Computed values

tetragonal RhZnLaGe<sub>2</sub> (I-4m2, no. 119), (1 0 0) surface, 6.2-Å-thick slab; optB88-vdW (remark: doubtful: it includes the strain energy of another functional's geometry); surface energy γ 1.3 J/m2
tetragonal AlPd<sub>3</sub> (I4/mcm, no. 140), Pb<sub>Al</sub> center, 1 of 8 replaced; DFT (PBEsol); density of states within about 0.4 eV of the Fermi energy 0.577 states/eV per atom
MgHf2O5 (Cmcm), (010) surface, 10.3 Å film; DFT (PBEsol); valence band maximum below the vacuum level 7.1 eV
orthorhombic rubidium tin trichloride (RbSnCl<sub>3</sub>) (Amm2, no. 38); DFT (PBEsol); electron effective mass 0.45 m₀
ScRu4Sn6 (I-42m), (001) surface, 9.8 Å film; DFT (PBEsol); surface energy γ 1.6 J/m2
triclinic Ag<sub>2</sub>Si<sub>4</sub>Bi<sub>5</sub>As (P1, no. 1); DFT (r2SCAN); crystal density 6.744 g/cm³; mean distance to the closest neighbouring atom 2.593 angstrom; a-axis lattice constant 7.395 angstrom; b 7.584 angstrom; c 7.634 angstrom; average distance from As to its 4 nearest neighbors 2.460 angstrom
monoclinic VMo<sub>2</sub>Se<sub>6</sub> (Cm, no. 8), ultrathin sheet, 1L; r2SCAN+rVV10; total magnetic moment per atom 0.1 μB/atom
In2AlF6 (C2/m); DFT (r2SCAN); density of states within about 0.2 eV of the Fermi energy 0.052 states/eV per atom
MnSb2 (Pa-3), (111) surface, 11.2 Å film; MS-PBEl; calculated band gap E<sub>g</sub> 0.0 eV
tetragonal Al<sub>3</sub>CoRh<sub>2</sub> (P4/mmm, no. 123), (1 0 1) surface, 11.1-Å-thick slab; DFT (r2SCAN); total magnetic moment per atom 0.1 μB/atom
CoNi2CuAl4 (R-3m), neutral Al-on-Ni antisite, 32-atom cell; DFT (r2SCAN) (remark: doubtful: the result may have an error that comes from the set-up or the analysis); average displacement of first-nearest-neighbor atoms away from the defect site 0.034 angstrom
TiNi2Te3 (P21/m); BEEF-vdW; volume per atom 24 Å3/atom
cubic RhKCs<sub>2</sub>Cl<sub>6</sub> (Fm-3m, no. 225), (1 1 0) surface, 14.9-Å-thick slab; DFT (LDA); conduction band minimum below the vacuum level 4.3 eV
La2Au3AgAl4 (P-4m2), neutral La vacancy, 30-atom cell; SOGGA; density of states within about 0.4 eV of the Fermi energy 0.544 states/eV per atom
orthorhombic NiPd<sub>6</sub>Co<sub>2</sub> (Fmmm, no. 69), (1 0 0) surface, 7.6-Å-thick slab; DFT (PBEsol); total magnetic moment per atom 0.8 μB/atom
tetragonal NiPtFe<sub>3</sub>Mn<sub>3</sub> (P4mm, no. 99), Cr<sub>Mn</sub> center (next to 4 Fe, 4 Mn and 4 Ni), 1 of 12 replaced; DFT (PBEsol) (remark: doubtful); density of states within about 0.4 eV of the Fermi energy 1.228 states/eV per atom; spin polarisation near the Fermi level -1.06 %; cell spin magnetic moment 23.63 Bohr magnetons; maximum local spin moment 2.063 Bohr magnetons
trigonal lithium niobate, Te<sub>Nb</sub> center, Te doping level: 25%; hybrid DFT (HSE06); calculated widest DOS gap near the Fermi level E<sub>F</sub> 2.478 eV; calculated ε(lowest unoccupied) − ε(highest occupied) 0.673 eV; maximum local spin moment 0.160 Bohr magnetons [experiment: undoped LiNbO3 (R3c): band gap 3.88 eV (UV absorption edge)]
PdMnTe<sub>4</sub>, (010)-cut slab, ~8 Å thick ({11-20} of the parent hexagonal lattice); hybrid DFT (HSE06); electron work function 4.8 eV
Fe5PtPdNi3 (P4mm), (110) surface, 3.7 Å film; hybrid DFT (HSE06); calculated band gap E<sub>g</sub> 0.0 eV
monoclinic Cs<sub>2</sub>Po<sub>5</sub> (C2/m, no. 12); PET-MAD-S 1.6 (machine-learned potential); E<sub>form</sub> -0.6 eV atom⁻¹
rhombohedral sodium azide, (10-10) surface, 5.3-Å-thick slab; hybrid DFT (HSE06); surface energy γ 0.4 J/m2
monoclinic silver antimony sulfide (AgSbS<sub>2</sub>) (P2/c, no. 13), (0 0 1) surface, 16.2-Å-thick slab; SCAN (remark: doubtful: it includes the strain energy of another functional's geometry); surface energy γ 0.2 J/m2
tetragonal Sn<sub>6</sub>Pd<sub>4</sub>La (I-42m, no. 121), (0 0 1) surface, 5.0-Å-thick slab; r2SCAN+D3(BJ); calculated band gap E<sub>g</sub> 0.0 eV
orthorhombic PbBiPd<sub>14</sub>As<sub>4</sub> (Cmmm, no. 65); MS-B86bl; density of states within about 0.4 eV of the Fermi energy 0.438 states/eV per atom